First-principles data

At the PET-OMat-S (machine-learned potential) level, cubic Co2LiSi (Fm-3m, no. 225) shows a bulk elastic modulus of 169 GPa.
At the DFT-PBEsol level, Sn4NO (I41md) (remark: without LO-TO splitting) shows a top zone-centre optical mode of 389 cm^-1.
According to vdW-DF2, tetragonal MgCd2Zn2O5 (I-4m2, no. 119) (+1.6% biaxial strain in (001), no Poisson relaxation) has a theoretical direct band gap of 0.673 eV.
According to MACE-MPA-0 (machine-learned potential), orthorhombic Cd2Hg3S4Se (Imm2, no. 44) has an average volume per atom of 27.6 Å^3/atom.
According to DFT-r2SCAN, monoclinic Zr4NiPt3Ge4 (Pm, no. 6) (under uniaxial strain of +1.5% in the [010] direction) has an a-axis length of 6.632 Å, a unit-cell parameter b of 4.016 Å, a cell length c of 7.591 Å, a ρ of 10.67 g/cc, an avg. NN distance rNN of 2.592 Å and a shortest Pt–neighbor distance in the first coordination shell of 2.519 Å.
According to DFT-HSE06, trigonal SrInVF6 (P312, no. 149) has a formation energy per atom of -3.20 eV/atom.
At the PET-MAD-S 1.6 (machine-learned potential) level, tetragonal Hg2CdSTe2 (I-4m2, no. 119) (same cell size and shape as Hg2ZnSTe2) shows a Hill shear modulus of 12.31 GPa, a modulus of elasticity (Hill average) of 34.59 GPa, an elastic stiffness constant C11 of 85.24 GPa, an elastic stiffness constant C12 of 42.83 GPa, an elastic stiffness constant C13 of 56.02 GPa and an elastic stiffness constant C33 of 69.75 GPa.
According to DFT-r2SCAN, tetragonal Ti2VIr2CoAl2 (P-4m2, no. 115) (ordering with P-4m2 symmetry, 33% of pairs unlike) has an average volume per atom of 13.9 Å^3/atom.
According to mBJ, orthorhombic TiSiO4 (Cmmm, no. 65) has an electron band mass of 1.11 m_0.
According to DFT-r2SCAN, orthorhombic W2Co3PtNi2 (Pmm2, no. 25) (same cell size and shape as Fe2Co3PtNi2) has a theoretical band gap of 0.00 eV.
According to DFT-HSE06, trigonal CeAg3As2 (P-3m1, no. 164) (remark: doubtful: it includes the strain energy of another functional's geometry) has a formation energy per atom of -0.69 eV/atom.
According to vdW-DF-cx, Ta12Os3Ru (I4/mmm) (remark: doubtful: it includes the strain energy of another functional's geometry) has a formation energy per atom of -0.27 eV/atom.
When unstrained La2O3 (P-3m1) is measured, the highest zone-centre phonon is 408 cm⁻¹ (single crystal, Raman spectroscopy). At the DFT-PBEsol level, A-type La2O3 (under uniaxial strain of +2% in the [11-20] direction) (remark: without LO-TO splitting) shows a top zone-centre optical mode of 439 cm^-1.
According to DFT-PBEsol, orthorhombic Ag2CdPbSSe3 (Amm2, no. 38) has an average volume per atom of 27.1 Å^3/atom.
At the N12 level, cubic Gd2Sn2O7 (Fd-3m, no. 227) shows a magnetic moment per atom of 1.27 μ_B/atom.
According to DFT-PBEsol, Co3Ni3Sn2 (Pm) has a D(E) averaged from about 0.2 eV below to about 0.2 eV above EF of 1.302 states/eV per atom, a spin polarization around the Fermi energy of -59.92 % and a largest single-site spin moment (m_max) of 1.198 Bohr magnetons.